At the GGA-PBEsol level, Ge₂BiIn₃Te₈ (Pm) shows a formation energy of -0.06 eV per atom.
At the PBE+D3(BJ) level, MoSeTe (P3m1) shows a formation energy of -0.46 eV per atom.
According to r²SCAN, ordered Mg₀.₅Hg₀.₅Se (R3m) has a formation energy of -0.84 eV per atom.
According to GGA-PBE, Co₁₅Au₄Sb (P4/mmm) has a formation energy of 0.16 eV per atom.
When AgI (P63mc) is measured, the formation enthalpy is -62 kJ/mol (hexagonal, 298 K). According to GGA-PBE, beta-AgI has a formation energy of -0.41 eV per atom.
At the PET-MAD-S 1.6+D3(BJ) (machine-learned potential) level, ordered ZrS₁.₇₅Se₀.₂₅ (P3m1) shows a formation energy of -1.85 eV per atom.
At the GGA-PBEsol level, a freestanding sheet of ordered W₀.₅Mo₀.₅S₂ (remark: doubtful: it includes the strain energy of another functional's geometry) shows a formation energy of -0.94 eV per atom.
Experiment gives LiPO3 (monoclinic, P2/c) a formation enthalpy of -1254.8 kJ/mol (298 K). At the SevenNet-l3i5+D3(BJ) (machine-learned potential) level, LiPO₃ (R3m) shows a formation energy of -1.97 eV per atom.
At the SevenNet-l3i5+D3(BJ) (machine-learned potential) level, TiC₃O₈ (C2) shows a formation energy of -1.37 eV per atom.
At the SCAN level, PdGe (P6₃/mmc) (wurtzite-type initial configuration) (remark: doubtful: it includes the strain energy of another functional's geometry) shows a formation energy of -0.16 eV per atom.
At the r²SCAN+D4 level, ordered GaTe₀.₂₅Se₀.₇₅ (P3m1) (remark: doubtful: it includes the strain energy of another functional's geometry) shows a formation energy of -0.59 eV per atom.
At the GGA-PBE level, InGaSeTe (C2) shows a formation energy of -0.34 eV per atom.
According to r²SCAN+D3(BJ), SbGaNAs (R3m) (remark: doubtful: it includes the strain energy of another functional's geometry) has a formation energy of 0.16 eV per atom.
At the PET-OMat-S (machine-learned potential) level, InGaPSb (P3m1) shows a formation energy of -0.07 eV per atom.
According to PET-OMat-S (machine-learned potential), CuAlCl₄ (Cmmm) (remark: doubtful: it relaxed to a cell whose proportions differ from the given one's by over 8%) has a formation energy of -1.24 eV per atom.
As measured, Si3N4 (P63/m) has a formation enthalpy of -828 kJ/mol (powder, 298.15 K, fluorine combustion calorimetry). According to GGA-PBE, β-Si₃N₄ (starting from the P63 structure) has a formation energy of -1.17 eV per atom.
According to GGA-PBE, Pb₂HfSnO₆ (Pmm2) has a formation energy of -1.99 eV per atom.
At the PET-OMat-S (machine-learned potential) level, Ge4S5TeSe2 (Cm) shows a formation energy of -0.12 eV per atom.
According to r²SCAN, InAlO3 (R3m) (remark: doubtful: it includes the strain energy of another functional's geometry) has a formation energy of -2.57 eV per atom.
According to TPSS, ordered Ge₀.₇₅Si₀.₂₅O₂ (C2/m) (remark: doubtful: it includes the strain energy of another functional's geometry) has a formation energy of -1.98 eV per atom.
According to PET-OMat-S (machine-learned potential), FePt₂Pd (Pmmm) has a formation energy of -0.17 eV per atom.
At the BLYP level, Ni₆InBi (Pmm2) (remark: doubtful: it includes the strain energy of another functional's geometry) shows a formation energy of 0.14 eV per atom.
At the GGA-PBE level, WRuAgAl (F-43m) shows a formation energy of 0.19 eV per atom.
As measured, AlCu (η2, C2/m) has a formation enthalpy of -39.9 kJ/mol. At the GGA-PBEsol level, AlCu (P-6m2) shows a formation energy of -0.13 eV per atom.
At the GGA-PBE level, ordered Si₀.₅Sn₀.₅ (P-3m1) shows a formation energy of 0.25 eV per atom.
At the SevenNet-0 (machine-learned potential) level, ordered In₀.₂₅Ga₀.₇₅S (P3m1) (remark: doubtful: it includes the strain energy of another functional's geometry) shows a formation energy of -0.59 eV per atom.
At the GGA-PBEsol level, Ta₄GeC₃ (P-43m) (remark: doubtful: it includes the strain energy of another functional's geometry) shows a formation energy of 0.14 eV per atom.
According to GGA-PBEsol, TiNbGe₂ (R-3m) has a formation energy of -0.36 eV per atom.
According to r²SCAN+rVV10, B₃N₂Sb (P-6m2) has a formation energy of 1.46 eV per atom.
According to r²SCAN, ZnSn₅Se₆ (Cmm2) has a formation energy of -0.31 eV per atom.
According to GGA-PBEsol, Ti5ZrN6 (P-3m1) (remark: doubtful: it includes the strain energy of another functional's geometry) has a formation energy of -1.98 eV per atom.
According to LDA, Tl2FBr (P4/mmm) has a formation energy of -1.31 eV per atom.